formula  symmetry  case  measured  functional  V/N [Å³ per atom]
Ca2BiI  R-3m  -  -  MS0  36.4
cubic TaIrSi  F-43m, No. 216  (001) biaxial strain, ε = -0.75%  unstrained TaIrSi (Pnma): volume = 14.64 Å³/atom (diffraction)  r2SCAN  17.2